Calculated properties

compound & symmetry & case & method & remark & result & measured \\
\hline
C2 Hf1 N3 Ti4 & R3m & Sn on the Ti site (Sn_{Ti}) (site 3 of 4), 1 out of 16 & DFT-PBEsol & - & density of electronic states g(E) within roughly 0.4 eV on either side of the Fermi level 0.327 states/eV per atom & - \\
D023 zirconium trialuminide & I4/mmm & - & DFT-r2SCAN & - & a-axis length 3.998 Å; length of lattice vector c 17.22 Å; ρ 4.155 g cm⁻³; mean NN distance 2.828 Å; shortest interatomic distance 2.827 Å & a = 3.998, c = 17.28 Å (diffraction), density 4.1 g/cm³ (tetragonal) \\
D019 Ti3In & P63/mmc & - & N12 & - & density of electronic states g(E) within roughly 0.4 eV on either side of the Fermi level 1.336 states/eV per atom & - \\
SnSi4C & Imm2 & (100) surface, 3.6 Å film & DFT (LDA) & - & IP 5.06 eV & - \\
SrY2Sn9 & P4/mmm & - & DFT (LDA) & - & density of electronic states g(E) within roughly 0.4 eV on either side of the Fermi level 0.478 states/eV per atom & - \\
H1 In1 K1 Sb1(11-20) & R3m & 6.8 Å slab & r2SCAN+D3(BJ) & - & surface energy σ 0.52 J/m2 & - \\
Ba1 Ni1 O5 Y2(100) & Immm & 3.7 Å slab & DFT-r2SCAN & not the ground state & maximum spin magnetic moment on a single atom 1.601 μ_B & - \\
Ca1 Ni4 O8 & R-3m & - & DFT-r2SCAN & - & density of electronic states g(E) within roughly 0.4 eV on either side of the Fermi level 0.292 states/eV per atom; spin polarisation of the electronic states near the Fermi level 13.12 %; maximum spin magnetic moment on a single atom 1.686 μ_B & - \\
Bi1 Ga1 O3 & P-1 & neutral Bi vacancy defect (Vac_{Bi}), 30-atom simulation cell & DFT-HSE06 & doubtful: it relaxed to a cell whose proportions differ from the given one's by over 8% & computed largest eigenvalue gap in the neighborhood of the Fermi level 2.215 eV; computed energy separation between the highest filled and lowest empty states 2.215 eV; net spin magnetic moment per cell 3 μ_B; maximum spin magnetic moment on a single atom 0.842 μ_B & - \\
molybdenum(VI) nitride trichloride (MoNCl3) & P-1 & isolated sheet, layer count 1 & rVV10 & - & cleavage energy Ecl 0.21 J/m2 & - \\
Cu2ZnGeTe4 & I-4 & Zr substituting for Zn, 1 in 4 & DFT-HSE06 & - & substitutional energy 0.60 eV & - \\
Ti2Hf2MoC5 & R-3m & - & DFT-PBEsol & - & density of electronic states g(E) within roughly 0.4 eV on either side of the Fermi level 0.249 states/eV per atom & - \\